SiBPO$_6$ [P2$_1$2$_1$2$_1$], start: r²SCAN by GW (G0W0@r²SCAN) → theoretical band gap 10.54 eV
CuW$_3$TeI$_5$ [P-1] by hybrid DFT (HSE06) → theoretical band gap 2.01 eV
tetragonal hafnium oxide by PBE0 → theoretical band gap 7.09 eV [experiment: HfO2 (phase not stated): band gap = 6.0 eV (gate dielectric)]
Cs2YbCl4 [I4/mmm] by r²SCAN+rVV10 → theoretical band gap 0.70 eV
K$_3$Ca$_2$H$_7$ [I4/mmm] by DD-r²SCANH → theoretical band gap 6.15 eV
Tl$_3$ScF$_6$ [Cc] by DD-r²SCANH with spin-orbit coupling → theoretical band gap 5.81 eV
PbHfF$_6$ [P-31c] by hybrid DFT (HSE06) → theoretical band gap 7.03 eV
Zr$_3$O$_4$TeS [P4/nmm] by hybrid DFT (HSE06) → theoretical band gap 1.42 eV
NiMn2F6 [P-31m] by r²SCAN+U → theoretical band gap 3.38 eV
Gd2S3-type yttrium oxide by hybrid DFT (HSE06) → theoretical band gap 4.28 eV [experiment: Y2O3 (Ia-3): band gap = 5.6 eV (approximate)]
HoAgF$_4$ [I4$_1$/amd] by hybrid DFT (HSE06) (remark: 4f levels left out) → theoretical band gap 4.65 eV
KIO [Cmcm] by GW (G0W0@HSE06) → theoretical band gap 3.55 eV
AgNO [C2/m] by hybrid DFT (HSE06) → theoretical band gap 2.53 eV
beta-BaZn$_2$As$_2$ by hybrid DFT (HSE06) → theoretical band gap 0.28 eV [experiment: band gap = 0.23 eV (tetragonal ThCr2Si2-type (beta), ceramic, four-probe dc conductivity)]
KBaBi [P63/mmc] by DFT-PBE → theoretical band gap 0.00 eV
CZTS [Pc] by hybrid DFT (HSE06) → theoretical band gap 1.36 eV